First-principles data

DD-r2SCANH with spin-orbit coupling gives cubic yttrium oxyfluoride in No. 216 a calculated E_gap of 9.07 eV. Measurements on YOF (R-3m) find a band gap of 7.2 eV (powder).
GW (G0W0@r2SCAN) predicts that hexagonal mercuric oxide in No. 152 (start: r²SCAN) has a calculated E_gap of 2.52 eV. Experiment gives HgO (montroydite, Pnma) a band gap of 1.9 eV.
r2SCAN gives chalcopyrite BeSiAs2 a calculated E_gap of 1.32 eV.
r2SCAN+D4 predicts that Li3(OH)2I in No. 59 has a calculated E_gap of 3.94 eV.
HSE06 gives CsLuCdTe3 in No. 63 a calculated E_gap of 2.18 eV.
r2SCAN gives CaMg2Au in No. 63 a calculated E_gap of 0.00 eV.
HSE06 predicts that KH3Se2 in No. 8 has a calculated E_gap of 4.02 eV.
HSE06 gives barium carbonate (BaCO3) in No. 167 a calculated E_gap of 6.08 eV.
r2SCAN+rVV10 gives BiPoBr in P-3m1 a calculated E_gap of 0.95 eV.
HSE06 gives AgH3F4 in No. 148 a calculated E_gap of 4.54 eV.
r2SCAN gives lithium metagermanate (Li2GeO3) in No. 9 a calculated E_gap of 4.10 eV. Experiment gives Li2GeO3 (phase not stated) an optical gap of 6.0 eV (approximate value, photoluminescence).
HSE06 predicts that Li3LuF6 in No. 146 has a calculated E_gap of 9.82 eV.